DFT results

Formula	Space group	System	measured	Theory	Volume per atom [Å3/atom]
Fe3Ir	P4/mmm	+3.6% biaxial strain in the (001) plane	-	PET-OMat-S (machine-learned potential)	13.2
Ti2V3Mo	No. 166	-	-	HSE06	15.0
ordered Ti0.25Zr0.75SSe	No. 156	-	-	rVV10	23.6
Pd8Se7S	P1	at 3 GPa	-	MACE-MPA-0 (machine-learned potential)	19.9
Ga7N5P2	No. 119	-2% axial strain in the [001] direction	-	PBEsol	13.4
Sr2BiAsO2Te3	Cm	-	-	HSE06	27.3
C3HITe3	No. 14	at a pressure of 4 GPa	-	rVV10	21.3
C10H20MgO12	No. 2	at a pressure of 1 GPa	C10H20MgO12 (P-1) at ambient pressure: volume 8.84 Å³/atom (296 K, diffraction)	r2SCAN+D3(BJ)	8.0